| compound | space group | system | method | remark | result | experimental value |
|---|---|---|---|---|---|---|
| TaRh2Al | P4/mmm | - | r²SCAN | - | volume 14.4 A^3/atom | - |
| KSrMg4 | F-43m | - | SCAN | doubtful | near-Fermi-level density of states (DOS, window half-width ≈ 0.2 eV) 0.731 states/eV per atom | - |
| magnesium sulfate | I4_1/amd | - | PET-OMAD-S (machine-learned potential) | - | volume 10.2 A^3/atom | MgSO4 (Pnma): volume 11.35 Å³/atom (diffraction) |
| Sr3Ca2Bi2O2 | P-4m2 | - | HSE06 | - | largest normal-mode wavenumber at the simulation cell's Brillouin-zone center 406.4 cm^-1 | - |
| MgRh2AgB | P4/mmm | - | PBEsol | - | bulk resistivity × MFP, basal plane 57.01 10⁻¹⁶ Ω m²; ρλ figure of merit for c-axis transport 43.55 10⁻¹⁶ Ω m²; ν_H 0.325; longitudinal wave speed c_L in a polycrystal 5.535 km s⁻¹; aggregate shear-wave velocity V_S 2.816 km s⁻¹; θ_D^el 389.6 K | - |
| 2H-tantalum disulfide | - | uniaxial strain ∥ [1-100]: -1.5% | rVV10 | - | near-Fermi-level density of states (DOS, window half-width ≈ 0.2 eV) 0.809 states/eV per atom; strain-induced change in total energy 2.217 meV per atom; uniaxial normal stress (compression negative) -2.464 GPa | - |
| Ti2GaC | R-3m | - | MS-PBEl | - | calculated E_g 0.00 eV | - |
| In4GaSb5 | Imm2 | - | PBEsol | without LO-TO splitting | top zone-centre optical mode 201 cm^-1 | - |